Calculated properties

When Ga2SeS in P63mc, #186 (-2% [1-100] uniaxial strain) is calculated with PBEsol+D3, the calculated minimum direct energy gap is 1.310 eV. We ran SevenNet-0 (machine-learned potential) on HfTiO4 in I-4m2, #119 and found that its softest optical mode frequency at q = 0 (negative if unstable) is -141.9 cm-1. When InGa3O6 in R3, #146 (-1.5% [0001] uniaxial strain) is calculated with DFT-PBEsol, the E_strain is 1.977 meV per atom and the uniaxial normal stress (compression negative) is -3.547 GPa. When β-Li2TiO3 in C2/c (+2% biaxial strain in the (100) plane) is calculated with DFT-PBE, the length of lattice vector a is 5.047 Å, the unit cell dimension b is 9.012 Å, the unit-cell parameter c is 9.994 Å, the ρ_calc is 3.276 g/cc, the ⟨dNN⟩ is 2.005 Å and the smallest first-neighbour distance of oxygen is 1.958 Å. As measured, Li2TiO3 (C2/c) has a = 5.049, b = 8.807, c = 9.715 Å (powder X-ray diffraction, on the paper's own axes). As measured, unstrained Li2TiO3 (β, C2/c) has a density of 3.412 g/cm³ (ceramic, biphasic sample, nominal 50 mol% Li2TiO3 in Li4SiO4, XRD Rietveld refinement). We ran DFT (LDA) on a two-dimensional structure of SnS (biaxially strained in plane by +1.5%) and found that its electron effective mass m* is 0.17 m_0. We ran DFT-PBEsol on Nb2CN in R-3m, #166 (under biaxial strain of -1% in the (10-10) plane) and found that its length of lattice vector a is 3.134 Å, its unit-cell parameter c is 15.19 Å, its ρ_calc is 8.237 g/cc, its ⟨dNN⟩ is 2.175 Å, its smallest first-neighbour distance of carbon is 2.152 Å and its d_max from C to its first coordination shell is 2.163 Å. We ran DFT-PBEsol on Mg3B2O6 in Pnnm, #58 (under biaxial strain of -0.75% in the (010) plane) and found that its d_max from Mg to its first coordination shell is 2.136 Å and its (010) out-of-plane strain is 0.444 %. When GeSiCSn in P3m1, #156 is calculated with MACE-MPA-0 (machine-learned potential) (remark: doubtful: it includes the strain energy of another functional's geometry), the heat of formation is 0.51 eV/atom. When RuCoH3 in Cmcm, #63 is calculated with DFT-PBE, the ρ_calc is 7.790 g/cc, the ⟨dNN⟩ is 1.688 Å, the length of lattice vector a is 2.933 Å, the unit cell dimension b is 10.88 Å, the unit-cell parameter c is 4.355 Å and the ⟨dNN⟩ (Ru site, 9-fold coordination) is 2.081 Å. We ran DFT (LDA) on PbSnTe2 in P4/mmm, #123 (remark: doubtful) and found that its Hill shear modulus is 32.92 GPa, its Young's modulus (Voigt–Reuss–Hill average) is 80.68 GPa, its single-crystal elastic constant C11 is 91.12 GPa, its single-crystal elastic constant C12 is 53.46 GPa, its single-crystal elastic constant C13 is 2.56 GPa and its single-crystal elastic constant C33 is 141.6 GPa. When Ni8GeSi7 in Pm, #6 (+4.5% [100] uniaxial strain) is calculated with SevenNet-0 (machine-learned potential), the cell volume per atom is 12.4 Å³/atom. When WZrS3Se in P3m1 (at 2 GPa) is calculated with PW91, the electronic density of states near the Fermi level (within about 0.2 eV) is 0.279 states/eV per atom. We ran DFT-PBE on TiGe2O6 in C222, #21 and found that its cell volume per atom is 18.3 Å³/atom. We ran DFT-PBEsol on SnSi3O8 in C2/m, #12 (under biaxial strain of +1% in the (010) plane) (remark: without LO-TO splitting) and found that its highest phonon wavenumber at q = 0 (without LO–TO splitting) is 851 cm-1. We ran PBE0@PBE on WN2 in P63/mmc, #194 (+2.4% [0001] uniaxial strain, lateral dimensions fixed) and found that its calculated minimum direct energy gap is 2.996 eV. We ran DFT-PBEsol on BaSrTi2O6 in Pm, #6 and found that its cell volume per atom is 12.3 Å³/atom. We ran DFT-PBEsol on NdTaO4 in P2/c (+2% biaxial strain in the (010) plane) and found that its d_max from Ta to its first coordination shell is 2.205 Å and its (010) out-of-plane strain is -2.612 %. When Ti2HgN2 in P4mm, #99 is calculated with AM05, the electronic density of states near the Fermi level (within about 0.2 eV) is 0.422 states/eV per atom. We ran PET-OMat-S (machine-learned potential) on Rb3ZnCl5 in I4/mcm and found that its cell volume per atom is 32.5 Å³/atom. When rutile VO2 in P42/mnm, #136 (ferromagnetic (001) sheets with alternating magnetization) is calculated with DFT (LDA), the electronic density of states near the Fermi level (within about 0.4 eV) is 0.783 states/eV per atom and the largest local spin magnetic moment μ_spin is 0.000 μB. We ran MACE-MPA-0 (machine-learned potential) on Ag2TaNbO6 in R3, #146 and found that its Hill shear modulus is 39.15 GPa, its Young's modulus (Voigt–Reuss–Hill average) is 106.2 GPa, its single-crystal elastic constant C11 is 201.9 GPa, its single-crystal elastic constant C12 is 103.2 GPa, its single-crystal elastic constant C13 is 82.67 GPa and its single-crystal elastic constant C33 is 176.9 GPa. We ran PET-OMat-S (machine-learned potential) on rock salt LuS and found that its cell volume per atom is 19.4 Å³/atom. Experiment gives LuS (Fm-3m) a volume of 19.21 Å³/atom (diffraction). When YSi2NbO8 in I-4m2, #119 is calculated with MACE-MPA-0 (machine-learned potential), the softest optical mode frequency at q = 0 (negative if unstable) is 127.4 cm-1. When Al2PAs in Cm, #8 is calculated with PET-OMat-S (machine-learned potential) (remark: without LO-TO splitting), the highest phonon wavenumber at q = 0 (without LO–TO splitting) is 421 cm-1. We ran SevenNet-0 (machine-learned potential) on TaAgCo2 in P4/mmm, #123 and found that its single-crystal elastic constant C44 is 46.38 GPa, its Poisson's ratio from the Hill-averaged bulk and shear moduli is 0.385, its polycrystalline longitudinal sound velocity is 4.310 km s⁻¹, its speed of sound (shear waves, polycrystal) is 1.866 km s⁻¹ and its Debye temperature from elastic wave velocities is 261.2 K. When LuScF6 in P-3m1, #164 is calculated with DFT-PBEsol (remark: doubtful), the hole conductivity effective mass (directional harmonic mean) is 2.655 m_0. When GeV2Te4 in I-4m2 (on the lattice of GeSb2Te4) is calculated with DFT-PBE, the electronic density of states near the Fermi level (within about 0.2 eV) is 0.617 states/eV per atom, the degree of spin polarisation around EF is 98.09 % and the largest local spin magnetic moment μ_spin is 2.778 μB. When SnSiO4 in Cmmm (+2.4% biaxial strain in the (010) plane) is calculated with HSEsol, the calculated bandgap energy is 3.32 eV. When WMoS2Se2 in P-6m2, #187 is calculated with DFT-PBEsol, the calculated bandgap energy is 0.56 eV. As measured, WMoS2Se2 (alloy, P63/mmc) has an optical gap of 1.74 eV (nanostructure, UV-Vis absorbance). We ran DFT-PBEsol on HgMnSSe in R3m, #160 (lattice parameters set to CdMnSSe values) and found that its ⟨dNN⟩ is 2.584 Å and its ⟨dNN⟩ (Hg site, 6-fold coordination) is 2.873 Å. When Pr3LaCo8P8 in P4/mmm, #123 is calculated with DFT-PBE, the cell volume per atom is 15.7 Å³/atom. When Pd3Pt5 in I4/mmm, #139 is calculated with PET-OMat-S (machine-learned potential), the cell volume per atom is 15.4 Å³/atom.